Calculated properties

[r2SCAN meta-GGA] Pb2ZrNbO6 (P4/mmm), +2% biaxial strain in the (001) plane: perpendicular strain ε⊥ along the (001) normal = -1.239 %
[r2SCAN meta-GGA] Ca3H2I4 (I4/mmm, No. 139), at 6 GPa: relative volume change = -21.44 %
[SCC-DFTB (tight binding)] hexagonal diamond Si: longitudinal sound velocity vl (polycrystalline) = 8.877 km/s, polycrystalline shear wave velocity = 5.198 km/s, Debye temperature from elastic constants = 628.3 K [lab value: Si (Fd-3m): longitudinal speed of sound = 8600 m/s, transverse speed of sound = 5.34 km/s, Debye temperature = 640 K]
[DFT (PBEsol)] Ag3La (R-3m, No. 166), at 12 GPa: lattice parameter a = 5.414 Å, c = 26.94 Å, density = 10.11 g/cm³, average nearest-neighbor distance = 2.819 Å, average distance from the Ag site to the atoms in its nearest-neighbour shell = 2.923 Å
[TPSS] TiAl2PbO6 (R32, No. 155) (remark: doubtful: it includes the strain energy of another functional's geometry): ΔHf = -2.5 eV per atom
[DFT (PBE)] ordered Ga0.75Al0.25P (Cm, No. 8): computed band gap = 1.4 eV
[DFT (PBE)] Fe2Co3Pt3 (P4mm): electronic DOS in a window of about ±0.2 eV centered on the Fermi energy = 0.774 states/eV per atom, spin polarization ratio near the Fermi energy = -44.75 %, highest spin moment of any atom = 2.932 μ_B
[HSE06 hybrid DFT] ZrSiO4 (Cmmm, No. 65): computed band gap = 3.1 eV [lab value: ZrSiO4 (body-centred tetragonal, I41/amd): band gap = 6.5 eV (approximate)]
[HSE06@PBE] Y3Si6N11 (P4bm, No. 100), -0.75% biaxial strain in the (110) plane: computed direct gap Eg,dir = 4.546 eV
[DFT (PBE)] FeCoNi (Imm2), +2% uniaxial strain along [100]: net magnetization = 1.6 μB/atom [lab value: unstrained Fe0.333Co0.333Ni0.333 (alloy, Fm-3m): saturation moment per atom = 1.702 μB (5 K, SQUID magnetometry)]
[DFT-LDA] Zr2CO (R-3m): electronic DOS in a window of about ±0.4 eV centered on the Fermi energy = 0.299 states/eV per atom
[DFT-LDA] V2CN (P4/mmm, No. 123), -1.6% biaxial strain in the (110) plane: electronic DOS in a window of about ±0.2 eV centered on the Fermi energy = 0.592 states/eV per atom, mean magnitude of the group velocity on the Fermi surface = 4.952 10⁵ m/s, strain energy = 11.35 meV atom⁻¹, average in-plane normal stress (+ tensile, − compressive) = -14.59 GPa